Calculated properties

## BaCuAs (barium copper arsenide) [P-6m2], in the unit cell of BaCuP
AM05 results
remark: without LO-TO splitting
highest Γ-point phonon frequency: 247 cm⁻¹

## Zr7Au [P4/mmm], on the lattice of Nb7Au
LAK results
N(E) within ~0.2 eV of EF: 0.805 states/eV per atom

## MgLaPd2Al intermetallic [I-4m2]
PET-OMat-S (machine-learned potential) results
E_f: -0.7 eV atom⁻¹

## Ta2RuV2N5 [P3m1]
r2SCAN meta-GGA results
computed bandgap: 0.0 eV

## YScV2O8 (yttrium scandium vanadium oxide) [I-4]
r2SCAN meta-GGA results
ε(0): 21

## LiScC [F-43m]
DFT-LDA results
lowest ω_opt(Γ) (< 0 if imaginary): 475.2 cm⁻¹

## HfRuRh2B (hafnium ruthenium rhodium boride) [P4/mmm]
GGA-PBEsol results
elastic modulus C33: 484.7 GPa
elastic modulus C44: 116.2 GPa
intraband plasma frequency ωp (isotropic average): 3.624 eV
free-carrier plasma energy in the ab plane: 3.198 eV
c-axis unscreened plasma energy: 4.354 eV
⟨ρλ⟩ (orientational average): 13.19 10⁻¹⁶ Ω m²

## KNi2Se2 (potassium nickel selenide) [I4/mmm], at p = 4 GPa
r2SCAN meta-GGA results
cell volume per atom: 18 Å³ per atom
lab value: KNi2Se2 (I4/mmm) at ambient pressure: volume 20.49 Å³/atom (diffraction)

## Zr4C3N [P4/mmm]
PET-MAD-S 1.6 (machine-learned potential) results
elastic modulus C44: 140.8 GPa
Hill-averaged Poisson ratio: 0.203
longitudinal wave velocity of the polycrystalline aggregate: 7.959 km s⁻¹
shear sound speed (polycrystalline): 4.856 km s⁻¹
θD from the mean sound velocity: 681.0 K

## NiMoO3 (nickel molybdenum oxide) [R-3]
r2SCAN meta-GGA results
computed bandgap: 0.0 eV

## ScAg2Ga2 intermetallic [I4/mmm], in the unit cell of YAg2Ga2
AM05 results
N(E) within ~0.2 eV of EF: 0.592 states/eV per atom

## WMoS3Se [P3m1], +3.6% uniaxial strain along [0001]
GFN1-xTB (tight binding) results
remark: doubtful: it relaxed to a cell whose proportions differ from the given one's by over 8%; without LO-TO splitting
highest Γ-point phonon frequency: 419 cm⁻¹

## Ti3AlCo4 intermetallic [Im-3m]
MS2 results
net magnetic moment μ: 0.4 Bohr magnetons per atom

## BaNiSn3 intermetallic [I4mm], ε_biax = +2% in the (001) plane
PET-OMAD-S (machine-learned potential) results
lowest ω_opt(Γ) (< 0 if imaginary): 72.00 cm⁻¹

## PdNi5 intermetallic [P-6m2]
AM05+SOC results
N(E) within ~0.2 eV of EF: 2.030 states/eV per atom
highest spin moment of any atom: 0.698 μB
magnitude of the largest atomic orbital magnetic moment: 0.060 μB

## MgZr3P (magnesium zirconium phosphide) [Pm-3m]
r2SCAN meta-GGA results
computed bandgap: 0.0 eV